Simulation summary

## cubic perovskite BaZrO3, r²SCAN-relaxed geometry
CAM-B3LYP results
calculated electronic band gap: 7.91 eV
observed: band gap 4.97 eV (powder, 295 K, diffuse reflectance)

## double perovskite Cs2NaBiCl6, after r2SCAN+rVV10 structural relaxation
G₀W₀@r2SCAN results
calculated electronic band gap: 6.20 eV
observed: optical gap 3.1 eV (powder, diffuse reflectance)

## monoclinic manganese tungsten oxide MnWO4 in #13, DFT+U geometry obtained with the r2SCAN functional
PBEsol+DMFT at 600 K, paramagnetic results
calculated electronic band gap: 2.70 eV

## monoclinic Cu2SnS3
HSE06, corrected for spin-orbit coupling results
calculated electronic band gap: 0.77 eV

## hexagonal cesium arsenide Cs3As in #185, after r2SCAN+rVV10 structural relaxation
G₀W₀@PBE results
calculated electronic band gap: 0.74 eV

## tetragonal iron germanide Fe2Ge3 in #116
r2SCANh results
calculated electronic band gap: 0.31 eV

## pyrite-type RuS2 in #205
HSE06+D3 results
calculated electronic band gap: 1.88 eV
observed: band gap 1.22 eV (single crystal, optical absorption)

## defect chalcopyrite ZnIn2Te4
B3LYP results
calculated electronic band gap: 1.79 eV
observed: band gap 1.4 eV (indirect, photoconductivity)

## Bi2Hg3S2Cl8 in C2/m, on the r2SCAN+rVV10 structure
r2SCANh results
calculated electronic band gap: 4.03 eV
observed: band gap 3.26 eV (optical measurement)

## α-MnS, r²SCAN-relaxed geometry
CAM-B3LYP results
calculated electronic band gap: 5.69 eV

## euclase (BeAlSiO4(OH))
HSE06+D3 results
calculated electronic band gap: 7.68 eV

## monoclinic lanthanum vanadium oxide LaVO4 in #14
r2SCANh results
calculated electronic band gap: 4.91 eV
observed: optical gap 3.4 eV (roughly, from a Tauc plot that assumes an indirect gap, at room temperature, by diffuse reflectance, on a polycrystal)